Q: What does PBE give for LaAlSi (P-6m2)?
A: The V/N is 23.0 A^3/atom.

Task: estimate the PET-MAD-S 1.6 (machine-learned potential) result for rutile tin dioxide (P42/mnm, No. 136) (biaxially strained by +3% in the (001) plane).
Answer: V/N 12.6 A^3/atom
When unstrained SnO2 (P42/mnm) is measured, the volume is 11.92 Å³/atom (diffraction).

Task: estimate the PET-OMAD-S (machine-learned potential) result for ordered GaAs0.75Sb0.25 (I-42m, No. 121).
Answer: V/N 24.1 A^3/atom

Q: What does PBEsol give for Zn3S2Se (I-4m2)?
A: The V/N is 20.3 A^3/atom.

Q: What does PET-OMat-S (machine-learned potential) give for ordered Ge0.25Si0.75 (P-4m2, No. 115)?
A: The V/N is 21.1 A^3/atom.

Q: What does r2SCAN give for NaCl-type scandium phosphide?
A: The V/N is 18.8 A^3/atom.
In the lab, ScP (Fm-3m) shows a volume of 18.74 Å³/atom (diffraction).

Q: What does PBEsol give for Ga2AlNAs2 (I-4m2, No. 119)?
A: The V/N is 18.4 A^3/atom.

Task: estimate the PBEsol result for fluorite-type PtGa2 (Fm-3m, No. 225).
Answer: V/N 17.3 A^3/atom
When it is measured, the volume is 17.21 Å³/atom (diffraction).

Q: What does r2SCAN give for monteponite (cadmium oxide) (ε_[111] = +1.6%, uniaxial)?
A: The V/N is 13.1 A^3/atom.
Experiment gives unstrained CdO (Fm-3m) a volume of 12.95 Å³/atom (diffraction).

Task: estimate the PBE result for cubic zirconium nitride (8 GPa).
Answer: V/N 11.9 A^3/atom
In the lab, ZrN (Fm-3m) at ambient pressure shows a volume of 11.99 Å³/atom (diffraction).

Q: What does PBEsol give for calcium carbide (I4/mmm, No. 139) (biaxially strained by +1.6% in the (100) plane)?
A: The V/N is 15.8 A^3/atom.
In the lab, unstrained CaC2 (P-1) shows a volume of 16.32 Å³/atom (diffraction).

Task: estimate the PET-MAD-S 1.6 (machine-learned potential) result for ZrTa2C3 (P-3m1, No. 164).
Answer: V/N 11.7 A^3/atom